DFT results

Within PBE+U, Na₄AgCoO₄ (No. 31) is found to have a volume of 15 Å³ per atom.

Within PET-OMAD-S (machine-learned potential), PbGe (No. 216) ([111] axis strained uniaxially by -1.6%) is found to have a volume of 31 Å³ per atom.

Within LDA, AgCu2Sn (F-43m) is found to have a volume of 15 Å³ per atom.

Within rSCAN, ReZn (No. 221) is found to have a volume of 14 Å³ per atom.

ZnMnS₂ (No. 8) was studied in AM05, where its volume equals 20 Å³ per atom.

Within CHGNet 0.3.0 (machine-learned potential), Cs₂AgSbF₆ (No. 225) is found to have a volume of 20 Å³ per atom.

Within RPBE, t-zirconium dioxide ([001] axis strained uniaxially by -1.2%) is found to have a volume of 12 Å³ per atom. In experiments on unstrained ZrO2 (P42/nmc), the volume is 11.16 Å³/atom (diffraction).

Within GGA-PBEsol, In₄Ga₂PAs₅ (No. 5) ((001) biaxial strain, ε = -0.75%) is found to have a volume of 26 Å³ per atom.

Within LDA, Sr₂CuO₂I₂ (No. 139) ([110] axis strained uniaxially by -2.4%) is found to have a volume of 21 Å³ per atom.

Within MACE-MPA-0 (machine-learned potential), PdNiIn₃ (No. 156) ([112̄0] axis strained uniaxially by +0.75%) is found to have a volume of 20 Å³ per atom.

CoIn2TiO6 (P-6m2) was studied in PET-OMat-S (machine-learned potential), where its volume equals 12 Å³ per atom.

2H-gallium antimonide was studied in r²SCAN, where its volume equals 29 Å³ per atom.